Computed values

When InTiTaO6 (space group P42nm) is calculated with DFT-HSE06, the magnetic moment is 0.0 μB per atom.
When LiMgGa (space group P63/mmc) is calculated with DFT-r2SCAN, the density is 3.19 g/cm³, the energy above competing phases is 55 meV/atom, the cohesive energy is 2.25 eV/atom and the states at Fermi level is 0.32 per eV per atom.
When La3BN (space group Cmcm) is calculated with DFT-PBEsol, the volume is 21 Å³ per atom.
When Li2AuSb (space group R3m) is calculated with r2SCAN+rVV10, the volume is 20 Å³ per atom. As measured, Li2AuSb (F-43m) has a volume of 16.71 Å³/atom (diffraction).
We ran r2SCAN, from the optical spectrum on BaCdTlH (space group P4/nmm) (wavelength: 633, thickness: 10) and found that its plasma energy of the free electrons is 3.84 eV.
We ran G0W0 with spin-orbit coupling on BaMgBiH (space group P3m1) and found that its theoretical band gap is 1.9 eV.
When InO(OH) (space group Pmn21) is calculated with DFT-r2SCAN, the volume is 10 Å³ per atom. Experiment gives it a volume of 9.80 Å³/atom (diffraction).
When delafossite CuInO2 (space group R-3m) is calculated with an independent-particle absorption spectrum (r2SCAN+rVV10, shifted to HSE06's gap), the electronic permittivity by independent particles is 4.32, the spread of the onset of absorption between polarisations is 0.34 eV and the theoretical height of the onset of absorption above the band gap is 1.41 eV.
When ordered Ga0.5Al0.5Cl2 (space group Pnna) (start: r²SCAN) is calculated with GW (G₀W₀@r2SCAN), the theoretical band gap is 6.9 eV.
When LiAgBr2 (space group I-42d) is calculated with r2SCAN+rVV10, the volume is 27 Å³ per atom.
We ran DFT (LDA) on Zr2PCl2 (space group R-3m) and found that its volume is 20 Å³ per atom.
When Ca2HgBr6 (space group P-31m) is calculated with DFT-PBE, the density is 4.33 g/cm³, the energy above competing phases is 85 meV/atom and the cohesive energy is 2.82 eV/atom.
When LuZrCN (space group P4/mmm) is calculated with DFT-r2SCAN, the formation energy is -1.5 eV per atom.
When ScAlB4 (space group Immm) is calculated with DFT-r2SCAN, the volume is 9 Å³ per atom.
We ran PBEsol against the same mixture on HfMo8Ga (space group R-3m) (compare: mixture) and found that its energy in PBEsol above the mixture of its competing phases is 70 meV per atom.
We ran DFT-r2SCAN on Mn5Si3-type Zr5Si3 (space group P63/mcm) and found that its root-mean-square Fermi velocity is 3.98 10⁵ m/s.
When GeS2 (space group Cmc21) (gap: HSE06, wavelength: 589, thickness: 500) is calculated with DFT-r2SCAN, the theoretical Kane energy of the transition across the least direct gap is 0.00 eV.
We ran r2SCAN, averaged at 300 K on Dion–Jacobson RbCa2Nb3O10 and found that its mean hole mass is 3.48 mₑ.
We ran DFT-r2SCAN on SrGa2S4 (space group Cccm) and found that its volume is 24 Å³ per atom.
When CaPbO3 (space group Cmcm) (temperature: 300) is calculated with Boltzmann equation in PET-MAD (on a structure that the potential relaxed and DFT didn't), the mean lattice thermal conductivity at 300 K by the Boltzmann equation in a learned potential is 6.40 W/(m K), the lattice thermal conductivity in its best direction at 300 K by the Boltzmann equation in a learned potential is 9.70 W/(m K), the lattice thermal conductivity in its worst direction at 300 K by the Boltzmann equation in a learned potential is 3.60 W/(m K), the ratio of the best direction's lattice thermal conductivity to the worst's at 300 K by the Boltzmann equation in a learned potential is 2.71, the mean lattice thermal conductivity with one isotope of each element at 300 K by the Boltzmann equation in a learned potential is 6.40 W/(m K) and the mean width of the phonons, as a share of their frequency, at 300 K by the Boltzmann equation in a learned potential is 2.7 %.
When LiRh6Si4 (space group P-6m2) is calculated with linear response in PBEsol, the electron-phonon coupling λ is 0.25.
When Y2CBr2 (space group P-3m1) is calculated with r2SCAN+rVV10, averaged at 300 K, the mean hole mass is 2.08 mₑ.
We ran PBE with ACBN0's U's on CdMn2O3 (space group Imm2) and found that its theoretical band gap by ACBN0 is 0.80 eV.
We ran DFT-r2SCAN on MgPtSn (space group P-62m) and found that its share of sunlight that a flat surface absorbs is 34 %, its plasmonic quality −ε1/ε2 at 633 nm is 0.59, its reflectance at 633 nm is 67 %, its transmittance of daylight through a film 10 nm thick is 30 % and its contrast of the reflectance between polarisations at 633 nm is 7 points.
When Pd6SiAs2 (space group P-62m) is calculated with isotropic Eliashberg theory in PBEsol, the superconducting temperature by isotropic Eliashberg theory is 0.5 K.
When LiHf2N3 (space group Cmcm) is calculated with DFT-HSE06, the magnetic moment is 0.0 μB per atom.
When TbNi2CuSi6 (space group P4/nmm) is calculated with DFT-r2SCAN (remark: 4f moments left out), the magnetic moment is 0.0 μB per atom.
We ran a learned potential, quasi-harmonic to first order, on a structure that the potential relaxed and DFT didn't on Zr5Pb3N (space group P63/mcm) and found that its thermal expansion along c at 300 K by a learned potential is 14.8 10⁻⁶/K.
We ran PBEsol, quasi-harmonic to first order on Mo4Ni3Al5B4 (space group Pmmm) and found that its mean linear thermal expansion at 300 K by PBEsol is 8.6 10⁻⁶/K, its mean linear thermal expansion from 300 to 1000 K by PBEsol is 9.8 10⁻⁶/K, its mean Grüneisen parameter at 300 K by PBEsol is 1.79 and its thermal pressure coefficient at 300 K by PBEsol is 5.30 MPa/K.
When Li2AuP (space group C2/c) is calculated with r2SCAN+rVV10, the volume is 18 Å³ per atom.
We ran DFT-PBE on K2Au (space group Fm-3m) and found that its largest atomic moment is 0.06 μB, its magnetisation is 0.05 T, its size of the spin polarisation at Fermi level is 20 % and its lead of parallel spins over the best other order is 17 meV per magnetic atom.
When Cd2AlSbSe2 (space group Pmn21) is calculated with DFT-HSE06, the formation energy is -0.6 eV per atom.